First-principles data

Task: estimate the HSE06+D3(BJ) result for In3Te4 [R-3m] (+3% strain applied along the [0001] axis).
Answer: volume 29.6 Å³/atom

Task: estimate the rev-vdW-DF2 result for Zn3SiO2F6 [P-3m1].
Answer: volume 12.6 Å³/atom

Task: estimate the BEEF-vdW result for Au3Cd [I4/mmm] (-2% strain applied along the [110] axis).
Answer: volume 19.2 Å³/atom
In the lab, unstrained Au3Cd (P4/mmm) shows a volume of 17.46 Å³/atom (diffraction).

Q: What does SevenNet-0 (machine-learned potential) give for La2AlGaO6 [R-3]?
A: The volume is 11.7 Å³/atom.